Simulation summary

As measured, K2Zn(CN)4 (Fd-3m) has a volume of 22.41 Å³/atom (diffraction). At the AM05 level, cubic K<sub>2</sub>Zn(CN)<sub>4</sub> (space group #227) shows a V/N of 23 Å^3/atom.
At the vdW-DF3-opt2 level, rhombohedral Na<sub>3</sub>Li(SO<sub>4</sub>)<sub>2</sub>·6H<sub>2</sub>O (space group #161) shows a V/N of 10 Å^3/atom.
As measured, Ti4Ni2O (Fd-3m) has a volume of 12.98 Å³/atom (diffraction). At the vdW-DF3-opt2 level, η-carbide-type Ti<sub>4</sub>Ni<sub>2</sub>O shows a V/N of 13 Å^3/atom.
When OsAs2 (Pnnm) is measured, the volume is 16.66 Å³/atom (298 K, diffraction). At the MS2 level, omeiite (OsAs<sub>2</sub>) shows a V/N of 17 Å^3/atom.
At the optB88-vdW level, CdI2-type VCl<sub>2</sub> shows a V/N of 21 Å^3/atom.
In the lab, InP (F-43m) shows a volume of 25.41 Å³/atom (diffraction). According to BLYP, InP has a V/N of 28 Å^3/atom.
When Cr5Si3 (I4/mcm) is measured, the volume is 12.18 Å³/atom (diffraction). According to r²SCAN+rVV10, Cr5Si3 (space group I4/mcm) has a V/N of 12 Å^3/atom.
Experiment gives KCuF3 (I4/mcm) a volume of 13.49 Å³/atom (diffraction). At the B3LYP level, perovskite KCuF<sub>3</sub> (space group #140) shows a V/N of 14 Å^3/atom.
When Ni3(BO3)2 (Pnnm) is measured, the volume is 9.07 Å³/atom (diffraction). According to revPBE, kotoite-type Ni<sub>3</sub>(BO<sub>3</sub>)<sub>2</sub> has a V/N of 10 Å^3/atom.
At the r²SCAN+D3 level, Ni3Sn-type Mg<sub>0.75</sub>Cd<sub>0.25</sub> shows a V/N of 21 Å^3/atom.
As measured, CsSbS2 (P21/c) has a volume of 32.64 Å³/atom (diffraction). At the MS2 level, monoclinic CsSbS<sub>2</sub> (space group #14) shows a V/N of 33 Å^3/atom.
Experimentally, VBO3 (R-3c) has a volume of 8.64 Å³/atom (diffraction). According to r²SCAN+D4, calcite-type VBO<sub>3</sub> has a V/N of 9 Å^3/atom.